Formula; Symmetry; System; Theory; Calculated band gap [eV]; experimental value
Ca4Po3Te; Pm-3m; -; HSE06 hybrid DFT; 2.18; -
BaSr5O6; C2/m; -; DFT (PBEsol); 2.85; -
Ru4RhAl5; P4/mmm; (110) surface, 8.4 Å film; r²SCAN+SOC; 0.00; -
MnGe; P213; -; PBEsol+DMFT; 0.00; band gap = 0 eV (a metal, no gap)
trigonal CsYMnBr6; P312; -; HSE06 hybrid DFT; 4.75; -
orthorhombic Pt2B(010) surface; Pnnm; film thickness 5.6 Å; HSE06 hybrid DFT; 0.00; -
BaCoSi2; -; film, in (100) orientation,, around 10 Å in thickness, indices relative to the ordered structure's axes, outermost Ba exchanged for Sr; r2SCAN meta-GGA; 0.00; -
tetragonal Ta2MoMnRu2; I4mm; -; HISS; 0.00; -
orthorhombic Sc3Ni3LiZn2Al3; Imm2; -; DFT (PBEsol); 0.00; -
rhombohedral CdGaSbSe(11-20) surface; R3m; film thickness 6.5 Å; HSE06 hybrid DFT; 1.52; -
Co4PdNi; Amm2; (110) surface, 5.4 Å film; DFT (PBEsol); 0.00; -
SrMgLaIn; -; (110) film, about 14 Å thick, with Cd for the outermost In; HSE06 hybrid DFT; 0.00; -
orthorhombic Ti2CoNiSi2; Pmc2_1; -; HSE06 hybrid DFT; 0.00; -
rhombohedral RhAl3S6(11-20) surface; R-3; film thickness 12.0 Å; HSE06 hybrid DFT; 1.62; -
Ca3Mg4; I4/mmm; -; DFT (PBEsol); 0.00; -
tetragonal Ca5Ag(110) surface; P4/mmm; film thickness 10.7 Å; HSE06 hybrid DFT; 0.00; -